Simulation summary

MACE-MPA-0 (machine-learned potential) run on Mg2CdZnSe4 (space group I-42m) finished: energy of formation = -0.96 eV per atom
rev-vdW-DF2 run on ThCr2Si2-type BaRh2As2 (space group I4/mmm, No. 139), Ru_Rh, x_Ru = 25% finished: density of states within about 0.4 eV of the Fermi level = 0.575 states/eV per atom
vdW-DF2 run on Mn2CuAs2O8 (space group P-1), neutral O vacancy (site 4 of 4), 26-atom cell, from the pure elements (remark: doubtful: it includes the strain energy of another functional's geometry) finished: defect formation energy = 2.51 eV
DFT-LDA run on Sr2Mg5In3 (space group P-4m2), neutral Mg vacancy (site 4 of 4), 30-atom cell, from the pure elements (remark: doubtful: it includes the strain energy of another functional's geometry) finished: defect formation energy = 0.73 eV
HISS run on PbSn4S5 (space group I4) (remark: doubtful: the cells may differ in a second way, such as a distortion that only some of them made, so their differences needn't come from the stated change) finished: calculated band gap = 0.58 eV
DFT (PBEsol) run on CoI3 (space group R-3, No. 148), ultrathin sheet, layer number N = 1 (remark: doubtful) finished: mean electron mass = 6.10 electron masses
EAM (force field) run on MoCoNi2 (space group Cmcm, No. 63), (001) surface plane, 6.2 Å thin film finished: surface energy = 1.73 J/m²
HSE12s run on kotulskite (PdTe) (space group P6_3/mmc, No. 194), (11-20) surface plane, 12.5 Å thin film (remark: doubtful: it includes the strain energy of another functional's geometry) finished: surface energy = 0.44 J/m²
r2SCAN meta-GGA run on CoNb3S6 (space group P6_322, No. 182), Sn_Nb (site 1 of 2), site fraction 1/12 finished: mean distance from the doped site to its 6 nearest neighbours = 2.624 Å, change in volume per atom = 1.909 %
r2SCAN meta-GGA run on YCuSi (space group P6_3/mmc, No. 194) finished: lattice constant a = 4.096 Å, lattice constant c = 7.685 Å [experimental value: a = 4.147, c = 7.448 Å (diffraction)]
r²SCAN+rVV10+SOC run on PbSn2Te3 (space group Immm, No. 71) (remark: doubtful: it includes the strain energy of another functional's geometry) finished: energy of formation = -0.31 eV per atom
HSE06 hybrid DFT run on IrNi3 (space group P4/mmm, No. 123), (110) surface plane, 5.5 Å thin film (remark: doubtful: the cells may be in different spin or electronic states, so their differences needn't come from the stated change) finished: work function = 4.55 eV
TM run on CuNb2O6 (space group P-1, No. 2) (remark: not the ground state) finished: largest spin moment on one atom = 0.643 μB
DFT (PBEsol) run on CaPdPtGe2 (space group I-4m2, No. 119), (100) surface plane, 6.4 Å thin film finished: surface energy = 1.07 J/m²
PET-OMat-S (machine-learned potential) run on ScMnGe (space group P31m), neutral Sc vacancy, 27-atom cell, from the pure elements finished: defect formation energy = 3.39 eV
r²SCAN+D3(BJ) run on Ti4Si2CN (space group P-3m1), neutral Ti vacancy (next to 3 N), 32-atom cell, from the pure elements (remark: doubtful) finished: defect formation energy = 3.44 eV
DFT-LDA run on kyanite (Al2SiO5) (space group P-1, No. 2), Hg_Al (site 2 of 4), site fraction 1/8 finished: net spin moment of the cell = 0.996 μB, largest spin moment on one atom = 0.279 μB
DFT (PBEsol) run on MnI2O6 (space group P2_1, No. 4), N_O (site 6 of 6), x_N = 4.17% (remark: not the ground state) finished: net spin moment of the cell = 19 μB, largest spin moment on one atom = 4.266 μB
r2SCAN meta-GGA run on Ca2Pd2Ge (space group C2/c, No. 15) finished: lattice constant a = 9.709 Å, lattice constant b = 5.618 Å, lattice constant c = 7.954 Å, density = 5.733 g/cm³, mean distance to the nearest neighbour = 2.732 Å, β of the conventional cell = 102.5 °
DFT (PBEsol) run on Ti5Ni4P4 (space group P-1, No. 2), Ni_P[0], pure-element reservoirs, 26-atom supercell (remark: doubtful: it relaxed to a cell whose proportions differ from the given one's by over 8%) finished: defect formation energy = 2.86 eV
HSEsol run on TaWC2 (space group P-6m2, No. 187), (11-20) surface plane, 4.4 Å thin film finished: calculated band gap = 0.00 eV
r2SCAN meta-GGA run on LaRhC2 (space group P41), neutral Rh interstitial, 32-atom cell, from the pure elements finished: defect formation energy = 1.68 eV
r2SCAN meta-GGA run on C15 TiCo2, Sc_Co, site fraction 1/16 finished: density of states within about 0.4 eV of the Fermi level = 1.331 states/eV per atom
r2SCAN meta-GGA run on Cd5HgSe3Te3 (space group P3m1, No. 156), I_Se (site 1 of 3), site fraction 1/9 finished: calculated gap between filled and empty levels = 0.000 eV